Cu2Ta3NbSb6 (space group Fmm2)
functional: PET-OMAD-S (machine-learned potential)
average volume per atom: 19.2 Å3/atom

NbNi2Cu (space group Pmmn)
functional: PBEsol
average volume per atom: 12.2 Å3/atom

YZnAl (space group P-62m)
functional: MACE-MPA-0 (machine-learned potential)
average volume per atom: 20.4 Å3/atom

strontium diphosphate (space group C2/m)
functional: SevenNet-0+D3(BJ) (machine-learned potential)
average volume per atom: 14.8 Å3/atom
experiment: Sr2P2O7 (Pna21): volume = 14.42 Å³/atom (diffraction)

NaLuRhSb (space group Imm2)
functional: PBEsol
average volume per atom: 18.6 Å3/atom

BaOsRhP2 (space group I-4m2)
functional: r2SCAN+SOC
average volume per atom: 20.1 Å3/atom

LaNi2In (space group R-3m)
functional: SevenNet-0 (machine-learned potential)
average volume per atom: 20.2 Å3/atom

LaPdSi2 (space group Cmcm)
functional: HSE06
average volume per atom: 19.5 Å3/atom

AuSbTe (space group C2/m)
functional: HSE06
remark: doubtful: it relaxed to a cell whose proportions differ from the given one's by over 8%
average volume per atom: 28.4 Å3/atom

Ag3Cu2Al2 (space group R3m)
functional: EAM (force field)
average volume per atom: 15.6 Å3/atom

K2NiF4-type C2S
functional: r2SCAN+D3(BJ)
average volume per atom: 10.5 Å3/atom
experiment: Ca2SiO4 (P21/c): volume = 12.33 Å³/atom (diffraction)

Hf4Ni3Cu (space group Pm)
functional: PET-OMat-S (machine-learned potential)
average volume per atom: 16.4 Å3/atom

MgY2Rh3 (space group P-3m1)
functional: PET-OMat-S (machine-learned potential)
average volume per atom: 18.6 Å3/atom

In3GaSe2S2 (space group Cm)
functional: r2SCAN+D3(BJ)
average volume per atom: 24.7 Å3/atom

Ba2H3I (space group P-3m1)
functional: PET-OMAD-S (machine-learned potential)
average volume per atom: 22.6 Å3/atom

TiCu2 (space group Cmcm)
functional: r²SCAN
average volume per atom: 13.1 Å3/atom